Simulation summary

Calculations on YCd2AsO6 [R3] with MACE-MPA-0 (machine-learned potential) (remark: without LO-TO splitting) yield a top optical phonon of 684 cm-1. With PET-OMat-S (machine-learned potential), we obtain for CuSrO2 [Cmcm] (remark: without LO-TO splitting) a top optical phonon of 554 cm-1. Experiment gives it a highest zone-centre phonon of 580 cm⁻¹ (single crystal, polarized far-infrared reflectivity fit). With DFT (r2SCAN), we obtain for PbSi7 [R3] (remark: without LO-TO splitting) a top optical phonon of 476 cm-1. Calculations on K6O2S [P-31m] with DFT-PBEsol (remark: without LO-TO splitting) yield a top optical phonon of 292 cm-1. Calculations on Pb3MgS3Se [R3m] with hybrid DFT (HSE06) (remark: without LO-TO splitting) yield a top optical phonon of 276 cm-1. Calculations on Ga2AgTa [P4/mmm] with DFT (r2SCAN) (remark: without LO-TO splitting) yield a top optical phonon of 208 cm-1. With hybrid DFT (HSE06), we obtain for Zr4CuZn [P4/mmm] (on the lattice of Ti4CuZn) (remark: without LO-TO splitting) a top optical phonon of 273 cm-1. Calculations on La4Y2O9 [P-3m1] with MACE-MPA-0 (machine-learned potential) (remark: without LO-TO splitting) yield a top optical phonon of 528 cm-1. Calculations on Co3Fe2Mn [P4/mmm] ((110)-plane biaxial strain: -1.2%) with MEAM (force field) (remark: without LO-TO splitting) yield a top optical phonon of 297 cm-1. With DFT (r2SCAN), we obtain for NbZnF6 [P312] (P = 10 GPa) (remark: without LO-TO splitting) a top optical phonon of 655 cm-1. Calculations on Au5Ta [C2/m] ((001)-plane biaxial strain: -1.5%) with EAM (force field) (remark: doubtful: it relaxed to a cell whose proportions differ from the given one's by over 8%; without LO-TO splitting) yield a top optical phonon of 128 cm-1. With DFT-PBEsol, we obtain for SnLi2GeSe3S [Cm] ((100)-plane biaxial strain: +1.6%) (remark: without LO-TO splitting) a top optical phonon of 350 cm-1. With DFT (r2SCAN), we obtain for SnSrF6 [P312] (shear strain of +5.4% between the [11-20] and [1-100] directions) (remark: without LO-TO splitting) a top optical phonon of 589 cm-1. With DFT (r2SCAN), we obtain for K3CsH4 [I4/mmm] (P = 3 GPa) (remark: without LO-TO splitting) a top optical phonon of 853 cm-1. Calculations on SnTe [Pnma] ((100)-plane biaxial strain: -3%) with DFT (LDA) (remark: without LO-TO splitting) yield a top optical phonon of 132 cm-1. Calculations on AgInTe2 [I-42d] (at 1 GPa) with PET-MAD-S 1.6 (machine-learned potential) (remark: without LO-TO splitting) yield a top optical phonon of 166 cm-1. As measured, AgInTe2 (I-42d) at ambient pressure has a highest zone-centre phonon of 168 cm⁻¹ (far-infrared reflectivity). Calculations on NaGeO6I [P312] ((0001)-plane biaxial strain: -1%) with PET-OMat-S (machine-learned potential) (remark: without LO-TO splitting) yield a top optical phonon of 682 cm-1. With PET-OMat-S (machine-learned potential), we obtain for Ga2Ru [Fddd] (P = 1.5 GPa) (remark: without LO-TO splitting) a top optical phonon of 280 cm-1. With DFT-PBEsol, we obtain for Mg2SSe [P-4m2] ((100)-plane biaxial strain: +1.5%) (remark: without LO-TO splitting) a top optical phonon of 324 cm-1. Calculations on GaHf2Sb3 [P-4m2] (P = 3 GPa) with SevenNet-0 (machine-learned potential) (remark: without LO-TO splitting) yield a top optical phonon of 190 cm-1. With DFT-PBEsol, we obtain for gamma-TeO2 (-1.2% strain applied along the [100] axis) (remark: without LO-TO splitting) a top optical phonon of 776 cm-1. In experiments on TeO2 (P41212), the highest zone-centre phonon is 786 cm⁻¹ (at 85 K, by Raman scattering, on a single crystal). With DFT-PBEsol, we obtain for TaNbPd2 [P4/mmm] (remark: without LO-TO splitting) a top optical phonon of 226 cm-1. With DFT (LDA), we obtain for RhGeO4 [Cmmm] (under uniaxial strain of +2% in the [010] direction, other dimensions fixed) (remark: without LO-TO splitting) a top optical phonon of 775 cm-1. Calculations on V2Ru3In [P4/mmm] with hybrid DFT (HSE06) (remark: without LO-TO splitting) yield a top optical phonon of 347 cm-1. With DFT (r2SCAN), we obtain for TiCo2Ge [Fm-3m] (+1% biaxial strain in the (110) plane) (remark: without LO-TO splitting) a top optical phonon of 265 cm-1. With DFT-PBEsol, we obtain for CaRb2Cl2I2 [I4/mmm] (P = 3 GPa) (remark: without LO-TO splitting) a top optical phonon of 355 cm-1. With rVV10, we obtain for BiTe2 [C2/m] (remark: without LO-TO splitting) a top optical phonon of 159 cm-1. Calculations on Pt4Mo [I4/m] with MEAM (force field) (remark: without LO-TO splitting) yield a top optical phonon of 189 cm-1. Calculations on Ga5InAs6 [P3m1] with MACE-MPA-0+D3(BJ) (machine-learned potential) (remark: without LO-TO splitting) yield a top optical phonon of 259 cm-1. With DFT-PBEsol, we obtain for Ca4SeTe3 [Cmmm] (-1.5% uniaxial strain along [010]) (remark: without LO-TO splitting) a top optical phonon of 244 cm-1. Calculations on Ga2Zn2O5 [R3m] with DFT-PBEsol (remark: without LO-TO splitting) yield a top optical phonon of 669 cm-1. Calculations on Ta2ZrN [P4/nmm] with hybrid DFT (HSE06) (remark: without LO-TO splitting) yield a top optical phonon of 579 cm-1.